When cubic HfNF in F-43m is calculated with GGA-PBEsol (remark: doubtful), the hole mass (harmonic mean over directions) is 1.311 m_e.
When a 2D form of tin(II) sulfide (on the lattice of SnSe) is calculated with DFT-LDA, the ionization potential is 5.02 eV.
We ran GGA-PBE on Cr3Si-type Nb3Sb (-1.6% uniaxial strain along [001]) and found that its volume is 18.3 Å³/atom. Experimentally, unstrained Nb3Sb (Pm-3n) has a volume of 18.19 Å³/atom (diffraction).
When hexagonal RuNb2C in P63/mmc is calculated with DFT-LDA, the density of states within about 0.2 eV of the Fermi level is 0.645 states/eV per atom.
When monoclinic Al4NPAs2 in Cm (-1.5% biaxial strain in the (001) plane) is calculated with GGA-PBEsol, the volume is 18.2 Å³/atom.
When monoclinic NiCoSi4 in C2/m (-1.2% uniaxial strain along [100]) is calculated with GGA-PBEsol, the longest distance from Ni to its first shell of neighbours is 2.338 Å and the mean transverse strain is 0.332 %.
We ran GGA-PBEsol on monoclinic ordered LiGa0.5Al0.5O2 in C2/m and found that its electron effective mass is 0.47 m_e.
We ran GGA-PBE on tetragonal NaInO in P4222 and found that its calculated band gap is 0.00 eV.
We ran DFT-LDA on trigonal ordered SnTiS0.5Se3.5 in P3m1 (+1.6% uniaxial strain along [11-20]) and found that its calculated band gap is 0.00 eV.
When a 2D form of ReVSe4 (on the lattice of VReS4) is calculated with DFT-LDA, the ionization potential is 5.20 eV.
We ran SCAN on monoclinic AsAl2BN4 in Cm and found that its electron effective mass is 1.13 m_e.
We ran PBE+D3(BJ) on BaSrF2Cl2 in Imma (-0.5% uniaxial strain along [010]) and found that its electron effective mass is 0.56 m_e.